Calculated properties

Experiment gives InCu2Lu (Fm-3m) a volume of 17.24 Å³/atom (diffraction). When L21 InCu2Lu is calculated with PET-OMat-S (machine-learned potential), the average volume per atom is 17 A^3/atom.
We ran HSE06 hybrid DFT on NaCuC2 in P4/mmm and found that its average volume per atom is 18 A^3/atom.
We ran HSE06 hybrid DFT on Zn3SnSSe3 in P3m1 and found that its average volume per atom is 25 A^3/atom.
When yttrium scandium indium nitride (YScIn2N4) in R-3m (-0.8% [0001] uniaxial strain) is calculated with GGA-PBEsol, the average volume per atom is 13 A^3/atom.
When Zr2HfSiO8 in I-42m (P = 10 GPa) is calculated with CAM-B3LYP, the average volume per atom is 10 A^3/atom.
When MgZrIrCo intermetallic in F-43m is calculated with r2SCAN meta-GGA, the average volume per atom is 15 A^3/atom.
We ran vdW-DF3-opt2 on strontium calcium palladium silicide (Sr2CaPd3Si6) in C2/m (remark: doubtful: it relaxed to a cell whose proportions differ from the given one's by over 8%) and found that its average volume per atom is 20 A^3/atom.
When ZrTiNi6 intermetallic in Cmmm is calculated with r2SCAN+rVV10, the average volume per atom is 12 A^3/atom.
We ran r2SCAN meta-GGA on francium rubidium silver telluride (FrRbAg2Te2) in P-3m1 and found that its average volume per atom is 37 A^3/atom.
When magnesium cadmium zinc selenide (Mg2CdZnSe4) in Cm (+1.6% (001) biaxial strain) is calculated with GGA-PBEsol, the average volume per atom is 26 A^3/atom.
We ran HSE06 hybrid DFT on Ag3Au5 intermetallic in Amm2 and found that its average volume per atom is 18 A^3/atom.
We ran r2SCAN meta-GGA on NbAsP in C2/m and found that its average volume per atom is 17 A^3/atom.
We ran r2SCAN meta-GGA on GaGeP in P3m1 and found that its average volume per atom is 21 A^3/atom.
When Ta2NbC3 in Immm is calculated with r2SCAN meta-GGA, the average volume per atom is 11 A^3/atom.
When Sn3SiO8 in Cmmm is calculated with rigid-ion Morse (force field), the average volume per atom is 11 A^3/atom.
We ran r2SCAN meta-GGA on AlGaCdSeS2Te in P1 and found that its average volume per atom is 26 A^3/atom.
When Mg2Hg4Se5S in Cm (+1.5% biaxial strain in the (100) plane) is calculated with r2SCAN+D4, the average volume per atom is 28 A^3/atom.
We ran SOGGA on NbNiCo4 intermetallic in F-43m and found that its average volume per atom is 11 A^3/atom.
We ran GGA-PBEsol on barium strontium tin oxide (Ba2SrSnO) in P4/mmm and found that its average volume per atom is 30 A^3/atom.
We ran PET-OMat-S (machine-learned potential) on ScPtLi2 in P4/mmm (at 10 GPa) and found that its average volume per atom is 15 A^3/atom.
When Tl2Al2OSe3 in P3m1 is calculated with GGA-PBEsol, the average volume per atom is 20 A^3/atom.
We ran MACE-MPA-0 (machine-learned potential) on palladium nickel silicide (PdNi3Si2) in P4mm and found that its average volume per atom is 12 A^3/atom.
We ran HSE06+D3(BJ) on I8Br3Cl in P1 and found that its average volume per atom is 38 A^3/atom.
When cadmium tin selenide (Cd3SnSe4) in I-42m (+1% [100] uniaxial strain) is calculated with r2SCAN+D3(BJ), the average volume per atom is 31 A^3/atom.
In experiments on unstrained SiC (8-layer polytype, P63mc), the volume is 10.34 Å³/atom (diffraction). When 8H-SiC in P63mc (+3% uniaxial strain along [1-100]) is calculated with PET-OMAD-S (machine-learned potential), the average volume per atom is 11 A^3/atom.
When GaInCdTe2S2 in P1 is calculated with r2SCAN meta-GGA, the average volume per atom is 29 A^3/atom.
We ran GGA-PBEsol on In2Al4P3Bi3 in P3m1 and found that its average volume per atom is 27 A^3/atom.
We ran r2SCAN meta-GGA on copper hafnium phosphide (Cu2HfP2) in P-3m1 (P = 4 GPa) and found that its average volume per atom is 15 A^3/atom.
Experimentally, NbNi3 (I4/mmm) has a volume of 12.14 Å³/atom (diffraction). We ran GGA-PBEsol on γ''-NbNi3 in I4/mmm and found that its average volume per atom is 12 A^3/atom.
We ran HSE06 hybrid DFT on Ti2RhPtAl2 intermetallic in P-6m2 and found that its average volume per atom is 15 A^3/atom.
When rubidium hexafluoroantimonate (RbSbF6) in R-3 is calculated with BLYP (remark: doubtful: it relaxed to a cell whose proportions differ from the given one's by over 8%), the average volume per atom is 22 A^3/atom.
When tungsten molybdenum sulfide (W2MoS6) in Cm is calculated with rVV10, the average volume per atom is 19 A^3/atom.